{"formula": "Ti-Ir-Au compound Ti₄IrAu", "sg": "P4/mmm, No. 123", "xc": "DFT-HSE06", "average volume per atom [Å3/atom]": 16.1}
{"formula": "TaWMo₂C₄ (tantalum tungsten molybdenum carbide)", "sg": "Pmm2, No. 25", "xc": "rev-vdW-DF2", "average volume per atom [Å3/atom]": 10.6}
{"formula": "Si4C3Ge", "sg": "P-43m", "xc": "WC", "average volume per atom [Å3/atom]": 12.7}
{"formula": "CsKAuAs (cesium potassium gold arsenide)", "sg": "P2₁/m, No. 11", "case": "external pressure of 2 GPa", "xc": "DFT-PBEsol", "average volume per atom [Å3/atom]": 29.5}
{"formula": "MgCdO₂ (magnesium cadmium oxide)", "sg": "R3̄m, No. 166", "xc": "DFT-PBEsol", "average volume per atom [Å3/atom]": 11.1}
{"formula": "Rh3Pd", "sg": "I4/mmm", "xc": "DFT-r2SCAN", "average volume per atom [Å3/atom]": 14.0}
{"formula": "TiVGe (titanium vanadium germanide)", "sg": "I4/mmm, No. 139", "case": "+0.5% strain applied along the [100] axis", "xc": "DFT-HSE06", "average volume per atom [Å3/atom]": 14.8}
{"formula": "YSF", "sg": "Pnma", "case": "-2% biaxial strain in the (001) plane", "xc": "PET-MAD-S 1.6 (machine-learned potential)", "average volume per atom [Å3/atom]": 19.9, "expt.": "unstrained YSF (P63/mmc): volume 19.88 Å³/atom (diffraction)"}
{"formula": "La-Rh-Ga compound LaRhGa₃", "sg": "Fmm2, No. 42", "xc": "HISS", "average volume per atom [Å3/atom]": 19.7}
{"formula": "silicon(IV) sulfide", "sg": "Pna2₁, No. 33", "case": "biaxial ε_∥ = +0.75%, (001) plane", "xc": "HISS", "average volume per atom [Å3/atom]": 22.2, "expt.": "unstrained SiS2 (I-42d): volume 21.34 Å³/atom (diffraction)"}
{"formula": "Ba-Ca-Ag-Sn compound BaCaAg₂Sn₂", "sg": "C2, No. 5", "xc": "DFT-PBEsol", "average volume per atom [Å3/atom]": 26.4}
{"formula": "fluorite-type Sn₂Pt", "xc": "r²SCAN+rVV10", "average volume per atom [Å3/atom]": 22.4, "expt.": "volume 22.25 Å³/atom (diffraction)"}
{"formula": "GaIrRuCa₂Si", "sg": "Pmm2, No. 25", "xc": "PET-MAD-S 1.6 (machine-learned potential)", "average volume per atom [Å3/atom]": 21.0}
{"formula": "Hg2SnGeAs4", "sg": "I-4", "xc": "PET-MAD-S 1.6 (machine-learned potential)", "average volume per atom [Å3/atom]": 26.9}
{"formula": "Al₅GaP₅As", "sg": "Cm, No. 8", "case": "biaxial ε_∥ = +1%, (001) plane", "xc": "DFT-r2SCAN", "average volume per atom [Å3/atom]": 21.2}
{"formula": "Cd₃STe₂", "sg": "Imm2, No. 44", "case": "biaxial ε_∥ = -3%, (001) plane", "xc": "PET-OMAD-S+D3(BJ) (machine-learned potential)", "average volume per atom [Å3/atom]": 29.1}
{"formula": "ZrSn2", "sg": "Fddd", "xc": "optB86b-vdW", "average volume per atom [Å3/atom]": 22.6}
{"formula": "CaAuSi3", "sg": "I4mm", "xc": "DFT-PBEsol", "average volume per atom [Å3/atom]": 18.2}
{"formula": "Ir-Co compound Ir₃Co₂", "sg": "I4/mmm, No. 139", "xc": "DFT-r2SCAN", "remark": "doubtful", "average volume per atom [Å3/atom]": 13.0}
{"formula": "HgCu₂GeSe₂Te₂", "sg": "Fmm2, No. 42", "case": "biaxial ε_∥ = -0.8%, (010) plane", "xc": "DFT (LDA)", "average volume per atom [Å3/atom]": 24.7}
{"formula": "AlInLi₂SeS₃", "sg": "P1, No. 1", "case": "biaxial ε_∥ = +0.8%, (001) plane", "xc": "DFT-r2SCAN", "average volume per atom [Å3/atom]": 22.2}
{"formula": "In₄AsSb₃", "sg": "Pmm2, No. 25", "case": "biaxial ε_∥ = -2%, (001) plane", "xc": "PET-OMat-S (machine-learned potential)", "average volume per atom [Å3/atom]": 34.1}
{"formula": "Na₄BaP₂ (sodium barium phosphide)", "sg": "R3̄m, No. 166", "xc": "optB88-vdW", "average volume per atom [Å3/atom]": 25.2}
{"formula": "CdInSbSe", "sg": "R3m", "xc": "DFT-PBEsol", "average volume per atom [Å3/atom]": 31.5}
{"formula": "Mg₃VO₄ (magnesium vanadium oxide)", "sg": "P2/c, No. 13", "case": "biaxial ε_∥ = -3.6%, (100) plane", "xc": "DFT-PBEsol", "average volume per atom [Å3/atom]": 8.9}
{"formula": "BaSrCl₄ (barium strontium chloride)", "sg": "P4/mmm, No. 123", "case": "1/1 superlattice", "xc": "DFT (LDA)", "average volume per atom [Å3/atom]": 28.4}
{"formula": "Cd3HgSb4As4", "sg": "R3m", "xc": "DFT-PBEsol", "average volume per atom [Å3/atom]": 24.4}
{"formula": "Ga₄InP₂As₃", "sg": "R3m, No. 160", "case": "biaxial ε_∥ = -2.4%, (0001) plane", "xc": "r²SCANh", "average volume per atom [Å3/atom]": 21.9}
{"formula": "MoWTi₂S₂Se₆", "sg": "Pmm2, No. 25", "case": "biaxial ε_∥ = +1%, (010) plane", "xc": "r²SCAN+D3(BJ)", "average volume per atom [Å3/atom]": 20.8}
{"formula": "sodium cadmium orthophosphate", "sg": "I4̄, No. 82", "case": "biaxial ε_∥ = +3%, (100) plane", "xc": "DFT-PBEsol", "average volume per atom [Å3/atom]": 15.9, "expt.": "unstrained NaCdPO4 (Pna21): volume 12.71 Å³/atom (diffraction)"}
{"formula": "PdNb₂S₆ (palladium niobium sulfide)", "sg": "C2/m, No. 12", "xc": "rVV10", "average volume per atom [Å3/atom]": 20.0}
{"formula": "Mg-Y-Ni-Ga compound MgYNi₂Ga₂", "sg": "P3̄m1, No. 164", "xc": "DFT-HSE06", "average volume per atom [Å3/atom]": 16.8}